r2SCAN+rVV10 gives the (0001) face of Au2 Pa1 in No. 191 a surface energy of 1.86 J/m².
r2SCANh predicts that Ag16 B15 Se32 Zn1 in No. 82 has a net moment of 0.00 μB per atom.
DFT-r2SCAN predicts that the (100) face of Ga1 Pt2 in No. 51 has a work function of 4.98 eV.
DFT-r2SCAN predicts that La4Re6O19 in I23 has an energy of formation of -2.47 eV per atom.
DFT-r2SCAN gives Ga3 O7 V1 in No. 160 a bulk modulus of 153 GPa.
Measurements on LuPO4 (I41/amd) find an optical gap of 8.6 eV (host exciton creation energy). DFT-HSE06 predicts that scheelite-type lutetium phosphate has a calculated band gap of 7.83 eV.
DFT-r2SCAN gives Ag1 In1 Se4 Si1 in No. 82 a net moment of 0.00 μB per atom.
r2SCANh predicts that Mo1 O32 Te7 Zn8 in No. 5 has a calculated band gap with spin-orbit coupling of 2.86 eV, a density of 6.36 g/cm³ and an energy above competing phases of 3 meV/atom.
DFT-r2SCAN predicts that Li5NiNb6O18 in P1 has a bulk modulus of 130 GPa.
RPBE gives the (100) surface of BiPtSe in P213 a surface energy of 0.26 J/m².
DFT-r2SCAN gives the (001) face of I4 Li1 Y1 in No. 10 an ionization potential of 6.68 eV.
r2SCAN+U gives Mg7 Ni16 O32 Pb1 in No. 5 a bulk modulus of 165 GPa.
r2SCAN+rVV10 gives Co2 Pd1 Te6 in No. 162 a bulk modulus of 58 GPa.
DFT-r2SCAN predicts that Cd1 Gd1 Ni2 in No. 51 has an energy of formation of -0.32 eV per atom.
Experiment gives YVO3 (Pnma) a volume of 11.14 Å³/atom (diffraction). r2SCAN+U predicts that perovskite YVO3 in No. 62 has a volume of 11.2 Å³ per atom.
r2SCAN+rVV10 predicts that Co1 Ga5 Zr1 in No. 123 has a volume of 15.7 Å³ per atom.
r2SCAN+rVV10 predicts that Ca7 Ga3 N2 in No. 65 has a net moment of 0.00 μB per atom.
DFT-r2SCAN gives BeCdSn2As4 in I-42m a surface energy of the lowest termination of the easiest face of 0.38 J/m².
r2SCAN+rVV10 predicts that Pt2 Sn3 in No. 194 has a net moment of 0.00 μB per atom.
RPBE predicts that the (111) face of Fe1 Mn7 in No. 225 (remark: relaxed again into space group I4/mmm, with a volume 12% smaller than its try's) has an adsorption energy of H by RPBE of -0.71 eV, an adsorption energy of CH3 by RPBE of 0.27 eV and an adsorption energy of H less that of CH3 by RPBE of -0.97 eV.
DFT-HSE06 predicts that strontium pyrophosphate in No. 62 has a calculated band gap of 7.04 eV.
DFT-r2SCAN predicts that Hf1 Pt2 Si1 in No. 62 has a shear modulus of 72 GPa and a Young's modulus of 195 GPa.
the study of a defect in HSE06 (with r2SCAN's lattice and size correction) gives a Pb-on-Zn substitution in zinc molybdate in No. 13 a defect's donor level by HSE06, below the conduction-band bottom of 1.57 eV and a defect's deepest level by HSE06, from the nearer band edge of 1.57 eV.
r2SCAN+rVV10 predicts that the (01-12) face of In1 Pb6 Te8 in No. 148 has a surface energy of 0.29 J/m².
DFT-r2SCAN predicts that Ho5Tl3 in I4/mcm (remark: 4f moments left out) has a net moment of 0.00 μB per atom.
DFT-r2SCAN predicts that Ge8 N1 Ni24 in No. 123 (no spin) has a volume of 11.0 Å³ per atom.
DFT-r2SCAN gives the (100) surface of orthorhombic LaInO3 in Pnma a surface energy of 1.16 J/m².
DFT-r2SCAN gives the (100) surface of La2O(CN2)2 in C2/c a surface energy of 0.53 J/m².
DFT-r2SCAN gives Mo1 N4 Sc3 in No. 217 a density of 5.47 g/cm³, an energy above competing phases of -35 meV/atom and a cohesive energy of 6.41 eV/atom.
DFT-r2SCAN predicts that Co1 Ge1 Hf1 in No. 62 has a density of 11.38 g/cm³, an energy above competing phases of -74 meV/atom, a cohesive energy of 5.64 eV/atom and a states at Fermi level of 0.41 per eV per atom.
When the (100) surface of Ag (Fm-3m) is measured, the work function is 4.22 eV (single crystal, (100) face). DFT-r2SCAN gives the (100) face of silver in No. 225 a work function of 4.23 eV.
the study of doping limits (r2SCAN, against HSE06's band edges) predicts that Al1 O4 Sm1 Sr1 in No. 63 has a p-type doping limit above the valence-band top of 1.62 eV and a n-type doping limit below the conduction-band bottom of 1.11 eV.